Calculations on the (010) face of ZnSe in Pmmn (18.4 Å slab) with HSE06 hybrid DFT yield a computed energy gap of 2.5 eV. When bulk ZnSe (cubic, F-43m) is measured, the band gap is 2.67 eV (300 K).
With HISS+SOC, we obtain for the (101) face of PtTe in P4$_{2}$/mmc (10.2 Å slab) a computed energy gap of 0.8 eV. Experiment gives bulk PtTe (R-3m) a band gap of 0 eV (a metal, no gap).
With PBE0, we obtain for ordered PbSnTe$_{0.5}$Se$_{1.5}$ in Cm a computed energy gap of 1.6 eV.
With r2SCAN meta-GGA, we obtain for the (100) face of NbNiSi in P4/nmm (5.3 Å slab) a computed energy gap of 0.0 eV.
Calculations on Hf$_{2}$Ge in I4/mcm with r²SCAN-L yield a computed energy gap of 0.0 eV. Experiment gives Hf2Ge (I4/mcm) a band gap of 0 eV (metallic, no gap).
Calculations on rock-salt SnTe in Fm$\bar{3}$m with HSEsol (remark: doubtful: the gap is so narrow that the bands may be crossed or inverted) yield a computed energy gap of 0.1 eV. In experiments on it, the band gap is 0.18 eV.
With SG4, we obtain for the (100) face of PdAu$_{2}$Al$_{6}$ in Immm (8.5 Å slab) a computed energy gap of 0.0 eV.
Calculations on the (100) face of LaPdAuSn$_{2}$ in P4/nmm (9.2 Å slab) with DFT (PBEsol) yield a computed energy gap of 0.0 eV.
With HSE06 hybrid DFT, we obtain for the (010) face of ordered Mg$_{0.5}$Zn$_{0.5}$Se in Pmc2$_{1}$ (7.1 Å slab) a computed energy gap of 3.3 eV.
Calculations on the (110) face of IrGaGe$_{2}$ in Cmcm (7.1 Å slab) with HSEsol yield a computed energy gap of 0.0 eV.
Calculations on the (100) face of Cs$_{2}$CaCl$_{2}$I$_{2}$ in I4/mmm (8.1 Å slab) with HSE06 hybrid DFT yield a computed energy gap of 4.4 eV.
Calculations on Li$_{10}$ZnAgCu$_{2}$ in C2 with HSE06 hybrid DFT yield a computed energy gap of 0.0 eV.
Calculations on the (101) face of BaSr$_{2}$Sc$_{2}$O$_{6}$ in I4/mmm (4.0 Å slab) with DFT (PBEsol) yield a computed energy gap of 3.0 eV.
With N12, we obtain for the (001) face of GeSi$_{2}$ in Pmna (5.5 Å slab, dangling bonds saturated with H) a computed energy gap of 2.0 eV.
With HSE06 hybrid DFT, we obtain for CoSn$_{2}$ in I4/mcm a computed energy gap of 0.0 eV.
With HSEsol+SOC, we obtain for the (010) face of VNiGe in P2$_{1}$/m (6.1 Å slab) a computed energy gap of 0.0 eV.